Calculated properties

cubic magnesium orthogermanate (space group Fd-3m, #227)
functional: HSE06
calculated lowest direct band-gap energy E_dir: 5.211 eV
experiment: Mg2GeO4 (spinel, Fd-3m): optical gap = 5.1 eV (film, spectroscopic ellipsometry)

orthorhombic Ca2Ag2Al (space group Immm, #71)
functional: HSE06
calculated band gap: 0.00 eV

rhombohedral Pb3SnO6 (space group R-3, #148), -1% uniaxial strain parallel to [11-20]
functional: MACE-MPA-0+D3(BJ) (machine-learned potential)
V/N: 14.6 Å³/atom

Ta3Cr (space group P4/mmm)
functional: PBEsol
Debye temperature from elastic wave velocities: 263.3 K

MgTaZn (space group P4/nmm)
functional: LDA
mean density of states in a window of roughly ±0.2 eV centred on EF: 0.519 states/eV per atom

monoclinic Ge3HfO8 (space group P2/m, #10)
functional: PBEsol
remark: without LO-TO splitting
highest optical phonon frequency at Γ: 814 cm⁻¹

trigonal ScHf2N3 (space group P-3m1, #164)
functional: SOGGA
mean density of states in a window of roughly ±0.2 eV centred on EF: 0.243 states/eV per atom

tetragonal V4MoAl (space group P4/mmm, #123)
functional: OFR2
E_form: -0.13 eV/atom

tetragonal Co4Si (space group I4/m, #87), -1.5% uniaxial strain parallel to [001]
functional: HSE06
mean density of states in a window of roughly ±0.2 eV centred on EF: 0.232 states/eV per atom
near-EF spin polarization: 16.36 %
maximum local spin moment: 1.820 μ_B
E_strain: 0.908 meV/atom
uniaxial stress σ (positive in tension): -1.623 GPa

rhombohedral Ti2SiN (space group R3m, #160)
functional: r2SCAN
E_form: -1.29 eV/atom

tetragonal CuAuSn (space group I4/mmm, #139), (001) plane strained biaxially by +1%
functional: r2SCAN
relative change in the (001) interplanar spacing: -1.143 %

tetragonal ordered Cs0.5K0.5LiTe (space group P4mm, #99)
functional: PBEsol
average high-frequency dielectric constant: 4.680
long-wavelength index of refraction (isotropic average): 2.163
birefringence (ne − no): -0.091

rhombohedral yttrium orthoferrite (space group R-3c, #167)
functional: r2SCAN
remark: doubtful: the average over energy may be far from the value at the Fermi level itself, and can even change the other way
mean density of states in a window of roughly ±0.2 eV centred on EF: 0.107 states/eV per atom
near-EF spin polarization: -8.80 %

hexagonal zirconium dialuminide (space group P6/mmm, #191)
functional: PBEsol
min. optical phonon freq. at Γ (imag. as negative): 141.7 cm⁻¹

orthorhombic K2SiAs2 (space group Ibam, #72)
functional: HSE06
calculated band gap: 1.71 eV

rhombohedral ordered Cd0.75Hg0.25S0.5Se0.5 (space group R3m, #160), sheared by +3.38% between the [0001] and [11-20] axes
functional: HSE06
average nearest-neighbor distance ⟨dNN⟩: 2.581 angstrom
minimum first-shell distance around Cd: 2.550 angstrom
maximum first-shell bond length around cadmium: 2.666 angstrom

Sc2AlN3 (space group P-3m1), -1% biaxial strain in the (0001) plane
functional: HSE06
calculated lowest direct band-gap energy E_dir: 2.987 eV

rhombohedral Ba2AgAs (space group R-3m, #166)
functional: r2SCAN
remark: doubtful: two programs disagree under PBEsol
directional harmonic mean hole mass ⟨1/mh*⟩⁻¹: 1.574 m₀

trigonal Pb2CaS3 (space group P-3m1, #164)
functional: PBEsol
V/N: 24.8 Å³/atom

tetragonal YIrRh2C (space group P4/mmm, #123)
functional: PBEsol
remark: without LO-TO splitting
highest optical phonon frequency at Γ: 525 cm⁻¹

tetragonal ordered Mg0.5Cd0.5GeAs2 (space group I-4, #82), under 3 GPa
functional: HSE06
dilatation ΔV/V: -4.388 %

rhombohedral Ag3AuSe2 (space group R-3c, #167)
functional: HSE06
calculated band gap: 0.96 eV
experiment: Ag3AuSe2 (I4132): band gap = 0.9 eV (powder, diffuse reflectance)

monoclinic Tl2SnPbS3 (space group Cm, #8)
functional: HSE06
calculated band gap: 0.81 eV

orthorhombic ScSn2TaO6 (space group Amm2, #38)
functional: RS-DDH
calculated lowest direct band-gap energy E_dir: 3.743 eV